Calculations on KScBiTaO6 [P4mm] with DFT-PBE yield a calculated density of 5.844 g/cm^3, an avg. NN distance r$_{NN}$ of 2.154 Å, an a-axis lattice constant of 4.003 Å, a cell parameter along the c axis of 10.11 Å and an avg. NN distance at the Sc site (12 neighbors) of 2.668 Å. Calculations on In4Te2SeS [P3m1] (-3% biaxial strain in the (0001) plane, other dimensions held) with PBE+D3(BJ) (remark: without LO-TO splitting) yield a top zone-centre optical mode of 251 cm⁻¹. With rVV10, we obtain for L1₂-ordered Pt$_3$Ag (remark: doubtful) a Fermi-surface average of v$_F$ of 3.667 10⁵ m/s. Calculations on Cd3Al2SnO8 [Cm] with MACE-MPA-0 (machine-learned potential) yield an isotropic shear modulus μ (Hill approximation) of 40.65 GPa, a Young's modulus E in the Hill approximation of 111.3 GPa, a Voigt-Reuss-Hill Poisson ratio ν$_{VRH}$ of 0.369, a longitudinal wave velocity of the polycrystalline aggregate of 5.738 km s⁻¹, an aggregate shear-wave velocity V$_S$ of 2.616 km s⁻¹ and a θ$_D$ from elastic constants of 375.9 K. With DFT-PBE, we obtain for HfTaO$_4$ [I-4m2, #119] (12 GPa) a DOS within ~0.2 eV of E$_F$ of 0.518 states/eV per atom. With PET-MAD-S 1.6 (machine-learned potential), we obtain for Al$_2$NP [P4/mmm, #123] a lowest zone-center optical phonon frequency (negative if imaginary) of -315.3 cm⁻¹. With MACE-MPA-0 (machine-learned potential), we obtain for La2ZrN2S2 [P-6m2] a lowest zone-center optical phonon frequency (negative if imaginary) of 12.15 cm⁻¹. With AM05, we obtain for Pb$_2$ZrNbO$_6$ [R3m, #160] a DOS within ~0.2 eV of E$_F$ of 0.368 states/eV per atom. Calculations on Ga2AlN3 [P3m1] (-0.5% biaxial strain in the (0001) plane) with DFT-PBEsol yield a cell volume per atom of 11.0 A^3/atom. Calculations on In5GaN6 [P31m] with HSEsol yield a calculated E$_{gap}$ of 0.91 eV. Experiment gives HMnO2 (P21/c) at ambient pressure a volume of 8.45 Å³/atom (diffraction). Calculations on γ-HMnO2 [P21/c] (at 16 GPa) with PBE+U yield a cell volume per atom of 7.8 A^3/atom. Calculations on AlGaN$_2$ [P3m1, #156] (at the lattice parameters of AlInN$_2$) with GW (G0W0 from PBE) yield a calculated E$_{gap}$ of 2.55 eV. Calculations on Al$_2$AsPO$_8$ [I-4, #82] with HSEsol yield a calculated direct gap E$_g$,dir of 6.557 eV. Calculations on SbFeO$_2$F$_2$ [C2/c, #15] (-1% biaxial strain parallel to (100)) with DFT (LDA) yield a total magnetic moment per atom of 0.00 μ_B/atom. Calculations on Hf$_5$CN$_4$ [R-3m, #166] (ε_[1-100] = +0.75%, uniaxial) with DFT-PBE yield an a-axis lattice constant of 3.244 Å, a cell parameter along the c axis of 39.32 Å, a calculated density of 13.41 g/cm^3, an avg. NN distance r$_{NN}$ of 2.268 Å, a smallest first-neighbour distance of nitrogen of 2.263 Å and a first-shell N bond distance (max.) of 2.330 Å. Calculations on Pb$_2$SSe [P4/mmm, #123] with DFT-PBE yield a calculated density of 7.616 g/cm^3, an avg. NN distance r$_{NN}$ of 3.056 Å, an a-axis lattice constant of 4.321 Å, a cell parameter along the c axis of 6.135 Å and a minimum pair distance r$_{min}$ around Pb sites of 3.056 Å.